Calculated properties

| Compound | Space group | System | Functional | Remark | Result | experiment |
|---|---|---|---|---|---|---|
| monoclinic Al$_2$GaInSb$_4$ | Pm, #6 | - | r2SCAN | - | hole effective mass m$_h$* harmonically averaged over directions 0.128 m₀ | - |
| (100)-oriented monoclinic Al$_2$Ni surface | C2/m, #12 | film 18.9 angstroms in thickness | LDA | - | electronic density of states near the Fermi level (within about 0.2 eV) 0.416 states/eV per atom | - |
| Sn3Pb5S2Se2Te4 | P1 | - | PBEsol | - | calculated density 7.533 g/cc; mean NN distance 2.980 Å; cell parameter a 7.548 Å; b 8.717 Å; unit-cell parameter c 8.719 Å; mean bond length at the Pb site for 6-fold coordination 3.096 Å | - |
| (100)-oriented orthorhombic TiWO$_4$ surface | Pmn2$_1$, #31 | film 5.7 angstroms in thickness | PBEsol | - | surface energy per unit area 1.27 J/m^2 | - |
| (11$\bar{2}$0)-oriented trigonal In$_2$AsSb surface | P3m1, #156 | film 8.9 angstroms in thickness | RPBE | - | E$_{vac}$ − E$_{VBM}$ 4.81 eV | - |
| (001)-oriented rock-salt ZrC surface | - | film 18.8 angstroms in thickness | optB88-vdW | doubtful: it includes the strain energy of another functional's geometry | surface energy per unit area 1.87 J/m^2 | ZrC (Fm-3m): mean surface energy = 0.9 J/m² |
| orthorhombic MoWC$_2$ | Pmm2, #25 | substitutional B impurity at the C site (next to 4 Mo and 2 W), with 25% boron | PBE | - | electronic density of states near the Fermi level (within about 0.4 eV) 0.364 states/eV per atom | - |
| SrZrO3 | Pnma | (100) surface, 5.9 Å film | PBE | - | mean NN distance 2.096 Å; geometric slab thickness excluding atomic radii 4.827 Å; smallest interatomic separation 1.947 Å | - |
| (010)-oriented orthorhombic Ta$_2$O$_5$ surface | Pmmn, #59 | film 19.5 angstroms in thickness | PBEsol | - | mean NN distance 1.928 Å; geometric slab thickness excluding atomic radii 17.50 Å; smallest interatomic separation 1.879 Å | - |
| rhombohedral Sn$_2$K$_2$O$_3$ | - | - | PBE+D3(BJ) | - | formation energy -1.52 eV/atom | - |
| BN | - | free-standing 2D crystal | r2SCAN | - | in-plane ⟨Y$_{2D}$⟩ 289.9 N/m | - |
| orthorhombic MnOF | Pnma, #62 | free-standing 2D crystal, 1-layer-thick film | rev-vdW-DF2 | - | formation energy -2.01 eV/atom | - |
| tetragonal Re$_2$GaCsO$_6$ | P4/mmm, #123 | substitutional Nb impurity at the Re site, 1 of 6 replaced | PBEsol | doubtful | electronic density of states near the Fermi level (within about 0.4 eV) 0.501 states/eV per atom | - |
| Sn2SiGe3 | P3m1 | In substituting for Sn (next to 3 Ge and 1 Si), 1 in 8 | MS2 | - | electronic density of states near the Fermi level (within about 0.4 eV) 0.139 states/eV per atom | - |
| hexagonal Co$_5$Fe | P$\bar{6}$m2, #187 | - | r2SCAN | - | net spin moment 1.90 μ_B/atom | - |
| (100)-oriented monoclinic NbYO$_4$ surface | P2$_1$, #4 | film 10.4 angstroms in thickness | PBE0@PBE | - | computed E$_g$ 5.47 eV | bulk NbYO4 (monoclinic fergusonite, C2/c): band gap = 4.56 eV (powder, 300 K, diffuse reflectance) |
| tetragonal Bi$_3$MgLi$_4$ | I4/mmm, #139 | - | RPBE | doubtful | electronic density of states near the Fermi level (within about 0.4 eV) 0.413 states/eV per atom | - |
| Au$_2$RbCsSe$_2$ | - | (010) slab, slab thickness of about 11 Å, indexed in the ordered cell, Rb atoms nearest the surface replaced with Ag | GLLB-SC | - | computed E$_g$ 2.39 eV | - |
| (001)-oriented monoclinic Ga$_2$Ge$_2$O$_7$ surface | C2/c, #15 | film 13.9 angstroms in thickness | PBE | - | mean NN distance 1.779 Å; geometric slab thickness excluding atomic radii 12.51 Å; smallest interatomic separation 1.730 Å | - |
| tetragonal CoThSi$_3$ | I4mm, #107 | - | r2SCAN+rVV10 | - | electronic density of states near the Fermi level (within about 0.4 eV) 0.330 states/eV per atom | - |
| (101)-oriented tetragonal Al$_4$CuRu surface | P4/mmm, #123 | film 6.7 angstroms in thickness | PBEsol | - | vacuum work function 4.35 eV | - |
| GaAlN2 | P3m1 | (11-20) surface, 9.5 Å film | LAK | doubtful: it includes the strain energy of another functional's geometry | surface energy per unit area 2.13 J/m^2 | - |
| (11$\bar{2}$0)-oriented rhombohedral Zn$_3$Cd$_2$S$_5$ surface | R3m, #160 | film 6.0 angstroms in thickness | PBE | - | E$_{vac}$ − E$_{VBM}$ 6.09 eV | - |
| cubic ZnO | F$\bar{4}$3m, #216 | neutral Zn vacancy, supercell of 32 atoms | LDA | doubtful: the moment doesn't fit the electron count, so bands are partly filled on this k-mesh | total magnetic moment per cell 1.725 μB; highest spin magnetic moment among all atomic sites 0.245 μB | - |